First-principles data

CaSO4 in F-43m | DFT (LDA) | calculated widest gap in the density of states around EF 4.991 eV | calculated electronic gap between occupied and empty levels 4.991 eV
hexagonal close-packed nickel, (0001) slab, 4.1 Å thick | PET-OMat-S (machine-learned potential) | E_surf 1.93 J/m2; vs experiment: Ni (Fm-3m): mean surface energy = 1.81 J/m² (solid-vapor, at the melting point)
TiNbO4 in I-4m2, (100) slab, 7.9 Å thick | PET-OMat-S (machine-learned potential) | E_surf 0.61 J/m2
zinc-blende InAs in F-43m, Ge substituting for As, 1 in 16 | DFT-PBE (remark: doubtful) | total spin magnetic moment of the cell 0.447 μ_B | maximum local spin moment 0.040 μ_B
TiMoN2 in P-3m1, (10-10) slab, 12.2 Å thick | DFT (LDA) | E_vac − EF 4.50 eV
In2GaP3 in P3m1 | PBE+D3 | calculated bandgap 0.66 eV
Cd3Zn2S3TeSe in P1 | r2SCAN+D4 | calculated bandgap 1.38 eV
KBiS2 in R-3m, neutral Ar interstitial, 28-atom cell, from the pure elements | AM05 (remark: doubtful: it includes the strain energy of another functional's geometry) | ΔEf 2.27 eV
Ni2ZnCu in Fm-3m, (110) slab, 8.0 Å thick | WC (remark: doubtful: it includes the strain energy of another functional's geometry) | E_surf 1.92 J/m2
chromium monosilicide in P2_13 | DFT-PBEsol | density of states within about 0.2 eV of the Fermi energy 1.061 states/eV per atom
zirconium titanate in Pmc2_1 | PBE0 | calculated widest gap in the density of states around EF 5.139 eV | calculated electronic gap between occupied and empty levels 5.139 eV; vs experiment: ZrTiO4 (alloy, Pbcn): band gap = 3.65 eV (diffuse reflectance at room temperature)
delafossite AuAlO2 in R-3m, (11-20) slab, 5.8 Å thick | DFT-PBEsol | ionization potential (IP) 4.76 eV
GePb3C3Sn in Cm | DFT-PBEsol | avg. distance from Pb to its 3 NNs 2.330 Å
cubic aluminum phosphide, neutral aluminum antisite on the phosphorus site (Al_P), supercell size: 32 atoms | HSE03 (remark: doubtful) | total spin magnetic moment of the cell 2 μ_B
ruthenium in Fm-3m, substitutional zinc (Zn_Ru), 1-in-27 replacement | DFT-PBEsol (remark: doubtful: it includes the strain energy of another functional's geometry) | substitution energy E_sub 0.05 eV
TaNbCN in Pmm2 | DFT-r2SCAN | density of states within about 0.4 eV of the Fermi energy 0.512 states/eV per atom
TaP4 in C2/c, (001) slab, 8.3 Å thick | DFT-PBE | density of states within about 0.2 eV of the Fermi energy 0.444 states/eV per atom
SiGe5N8 in Cc, nitrogen-site carbon (C_N) (site 6 of 8), 1-in-16 replacement | DFT-PBEsol | substitution energy E_sub 3.11 eV
BaSrTiSnO6 in F-43m, barium-site potassium (K_Ba), 1-in-4 replacement | DFT (LDA) (remark: doubtful) | substitution energy E_sub 4.48 eV
MoSeTe in P-3m1, nanosheet, 2-layer | PET-MAD-S 1.6+D3(BJ) (machine-learned potential) | cleaving energy 0.45 J/m2
WSSe in R3m, nanosheet, 2-layer | PBE+D3(BJ) | cleaving energy 0.63 J/m2
Nb2CN in P-3m1, neutral nitrogen-site vacancy (V_N) (site 2 of 2), supercell size: 48 atoms | SCAN | density of states within about 0.4 eV of the Fermi energy 0.406 states/eV per atom
rhombohedral germanium selenide in R3m, (11-20) slab, 7.8 Å thick | HSE06@PBE | electron affinity (EA) 3.95 eV; vs experiment: GeSe (Pnma): electron affinity = 4.27 eV (ionisation energy less the band gap)
TiPtSi2 in Pmn21 | PET-OMAD-S (machine-learned potential) | G_VRH 62.84 GPa | modulus of elasticity (Hill average) 167.6 GPa
SbVSe4 in P2/m, nanosheet, 1-layer-thick film | DFT (LDA) | density of states within about 0.2 eV of the Fermi energy 0.464 states/eV per atom | maximum local spin moment 0.000 μ_B
GaAl3N3P in P3m1 | DFT-PBE | density of states within about 0.4 eV of the Fermi energy 0.064 states/eV per atom
Si4Ge3C in P-43m, neutral silicon antisite on the carbon site (Si_C), 32-atom cell, μi = μi(pure element) | DFT-PBE | ΔEf -1.74 eV
Ru2PtNi in P4mm, (110) surface, 9.5 Å film | DFT-r2SCAN (remark: doubtful: it includes the strain energy of another functional's geometry) | E_surf 2.68 J/m2
rhombohedral bismuth(III) selenide, nanosheet, 3-layer | HSE06@PBE | calculated bandgap 0.71 eV; vs experiment: Bi2Se3 (tetradymite-type layered, R-3m): optical gap = 0.82 eV (few layers, film, 2 layers, optical absorption)
CaAl2Si2 in P-3m1, (11-20) surface, 8.3 Å film | DFT-PBE | calculated minimum vertical band gap 0.863 eV
ZrTiN2 in P-6m2, (11-20) slab, 6.1 Å thick | DFT (LDA) | E_vac − EF 3.69 eV
Al2NP in R3m, phosphorus-site silicon (Si_P), 1-in-7 replacement | PBE+D3 | calculated electronic gap between occupied and empty levels 0.000 eV